Calculations on IrPtCu6 (P-6m2) with MACE-MPA-0 (machine-learned potential) yield a Voigt–Reuss–Hill shear modulus of 49.66 GPa, a Young's modulus (Voigt–Reuss–Hill average) of 135.1 GPa, an elastic stiffness coefficient c<sub>11</sub> of 237.2 GPa, an elastic stiffness coefficient c<sub>12</sub> of 145.9 GPa, an elastic stiffness coefficient c<sub>13</sub> of 101.4 GPa and an elastic stiffness coefficient c<sub>33</sub> of 274.2 GPa.
With PBEsol, we obtain for CoNi<sub>3</sub>Ge<sub>2</sub>Si<sub>2</sub> (Pm) (under uniaxial strain of -3% in the [010] direction) a computed band-gap energy of 0.0 eV.
With LDA, we obtain for PtNi3Al4 (R3) an average volume per atom of 12 A^3/atom.
With PBE, we obtain for K<sub>2</sub>CuAs (Cmcm) (-2.25% biaxial strain parallel to (001)) a min. optical phonon freq. at Γ (imag. as negative) of 59.92 cm^-1.
With PET-OMat-S (machine-learned potential), we obtain for Ti<sub>8</sub>CN<sub>7</sub> (Cmmm) (+2% biaxial strain parallel to (001)) a strain energy of 13.05 meV/atom and an average in-plane stress (tensile positive) of 10.29 GPa.
Experimentally, TeO2 (P212121) has a = 4.343 Å (single crystal, 296 K, single-crystal X-ray diffraction, on the paper's own axes). Experimentally, unstrained TeO2 (paratellurite, P41212) has a density of 5.9 g/cm³ (single crystal, 293 K). With PBE, we obtain for γ-TeO<sub>2</sub> (-1.5% biaxial strain parallel to (001)) a unit-cell edge length a of 4.409 Å, a b-axis lattice constant of 5.034 Å, a cell length c of 8.899 Å, a calculated density of 5.367 g cm⁻³, an avg. NN distance r<sub>NN</sub> of 1.901 Å and a shortest center-to-vertex distance in the O coordination polyhedron of 1.881 Å.
With PET-MAD-S 1.6 (machine-learned potential), we obtain for Ti2TaNbSi8 (Cm) a Voigt–Reuss–Hill shear modulus of 96.41 GPa, a Young's modulus (Voigt–Reuss–Hill average) of 235.8 GPa, an isotropic Poisson ratio (VRH) of 0.223, a longitudinal sound speed in the polycrystalline material of 6.865 km s⁻¹, a speed of sound (shear waves, polycrystal) of 4.101 km s⁻¹ and an elastic-constant Debye temperature T<sub>D</sub> of 556.1 K.
Experimentally, CuBr (F-43m) has a band gap of 3.0 eV (approximate). Calculations on γ-CuBr with GW (G0W0 from PBE) yield a computed smallest direct gap of 1.279 eV.
Calculations on ilmenite MgTiO<sub>3</sub> with PBE yield a Voigt–Reuss–Hill shear modulus of 83.93 GPa, a Young's modulus (Voigt–Reuss–Hill average) of 214.4 GPa, an elastic stiffness coefficient c<sub>11</sub> of 311.5 GPa, an elastic stiffness coefficient c<sub>12</sub> of 131.2 GPa and an elastic stiffness coefficient c<sub>13</sub> of 80.23 GPa.
With PBEsol, we obtain for HfSi4C3Ge2 (I-4m2) (-1% uniaxial strain along [001]) an electronic DOS in a window of about ±0.2 eV centered on the Fermi energy of 0.283 states/eV per atom and a uniaxial tensile stress (negative in compression) of -1.456 GPa.
With MACE-MPA-0 (machine-learned potential), we obtain for ordered Sn<sub>0.25</sub>Ge<sub>0.75</sub> (R3m) (under uniaxial strain of -1.5% in the [11-20] direction) a strain energy of 1.368 meV/atom and a uniaxial tensile stress (negative in compression) of -1.123 GPa.
With TPSS, we obtain for CoVS<sub>4</sub> (Cmmm) an electronic DOS in a window of about ±0.2 eV centered on the Fermi energy of 0.607 states/eV per atom.